| Formula | Space group | System | Method | Remark | Result | experiment |
|---|---|---|---|---|---|---|
| rhombohedral SrAu | R-3m | - | HSE06 | - | C13 9.76 GPa; C33 22.54 GPa; C44 6.33 GPa; VRH Poisson's ratio 0.341; polycrystalline longitudinal sound velocity 2.361 km s⁻¹; polycrystalline shear wave velocity 1.161 km s⁻¹ | - |
| tetragonal lithium orthoniobate | I4/mmm | - | PBEsol | - | mean atomic volume 8.9 Å³ per atom | Li3NbO4 (C2/m): volume 9.39 Å³/atom (20 K, diffraction) |
| trigonal RbHgInF6 | P312 | - | r²SCAN+rVV10 | - | enthalpy of formation -2.47 eV/atom | - |
| rhombohedral La2LuAlS6 | R3 | - | PBEsol | - | electron effective mass 0.92 m_0 | - |
| trigonal HfZrTiSe6 | P3m1 | - | SevenNet-0 (machine-learned potential) | doubtful: it includes the strain energy of another functional's geometry | enthalpy of formation -1.25 eV/atom | - |
| K2Ag2ThS4 | C2/m | +1.6% uniaxial strain along [100] | TASK | - | theoretical electronic band gap 2.70 eV | - |
| cubic Zr3SnH | Pm-3m | - | PBEsol | - | DOS within ~0.2 eV of EF 1.105 states/eV per atom; orientationally averaged unscreened plasma frequency 4.019 eV; direction-averaged ρλ 9.338 10⁻¹⁶ Ω m² | - |
| cubic Gd3ScO | Pm-3m | - | WC | not the ground state | DOS within ~0.2 eV of EF 1.021 states/eV per atom; degree of spin polarisation around EF -29.61 %; largest local spin magnetic moment μ_spin 6.987 μB | - |
| cubic YScCu2 | Fm-3m | - | LDA | - | DOS within ~0.2 eV of EF 0.627 states/eV per atom; mean carrier speed at the Fermi energy 4.489 10⁵ m/s | - |
| Ga3AlN4 | R3m | - | r2SCAN | - | lowest ω_opt(Γ) (< 0 if imaginary) 107.8 cm⁻¹; directionally averaged lattice thermal conductivity κL at 300 K 128.0 W/mK; lattice contribution to the thermal conductivity normal to the c axis at 300 K 148.3 W/mK; isotopically pure lattice thermal conductivity κ_pure at 300 K, averaged over x, y and z 144.2 W/mK | - |
| trigonal Mg3SSe2 | P3m1 | - | r²SCAN-L | - | mean atomic volume 24.7 Å³ per atom | - |
| orthorhombic gallium(III) oxide | Pbcn | -2% uniaxial strain along [001] | HSE06 | - | unit cell dimension a 7.427 Å; b 5.000 Å; unit-cell parameter c 5.003 Å; D_calc 6.701 g/cc; average nearest-neighbor distance 1.924 Å; minimum first-shell distance around O 1.913 Å | unstrained Ga2O3 (corundum, R-3c): density 6.44 g/cm³ (calculated from unit cell) |